PBE gives CoV₂ [Fm-3m, cubic] a theoretical band gap of 0.0 eV. PW91 predicts that bct tin [I4/mmm, tetragonal] has a theoretical band gap of 0.0 eV. In experiments on Sn (α, Fd-3m), the band gap is 0.0 eV (0 K). LAK gives GaAlO₃ [R3, rhombohedral] (under biaxial strain of +3% in the (0001) plane, other dimensions fixed) a theoretical band gap of 4.2 eV. Experimentally, GaAlO3 (alloy, R-3c) has a band gap of 6.45 eV (film, XPS energy-loss onset). PBEsol gives HfSi₃O₈ [P2, monoclinic] (ε_biax = +1.5% in the (001) plane) a theoretical band gap of 4.6 eV. PBEsol gives BaNbO3 [Pm-3m] (at 20 GPa) a theoretical band gap of 0.0 eV. PBE gives LiPd₄CuAl₂ [R-3m, rhombohedral] a theoretical band gap of 0.0 eV. HSE06 gives LiAlCo₄Se₈ [F-43m, cubic] a theoretical band gap of 1.2 eV. PBEsol gives Y₂Al₃B₃N₈ [Pm, monoclinic] a theoretical band gap of 1.3 eV. PBE0 predicts that Mg₃As₂O₈ [P2₁/c, monoclinic] (in the unit cell of Mg₃P₂O₈) has a theoretical band gap of 6.5 eV. PBEsol predicts that IrNiGeSi [Pm, monoclinic] (ε_biax = -0.75% in the (001) plane) has a theoretical band gap of 0.0 eV. HSE06+D3(BJ) gives ordered Cd₀.₅Zn₀.₅S₀.₅Se₀.₅ [P3m1, trigonal] a theoretical band gap of 1.9 eV. As measured, Cd0.5Zn0.5S0.5Se0.5 (wurtzite, P63mc) has a band gap of 2.45 eV (film, 300 K, optical transmission). RPBE gives Ga₂AlAsSb₂ [I-4m2, tetragonal] a theoretical band gap of 0.0 eV.